the Hubbard-I limit (on PBEsol, with multiplets scaled to measurement) run on EuKAsSe3 (P21/c) finished: valency of the f-element ion within the Hubbard-I approximation = 2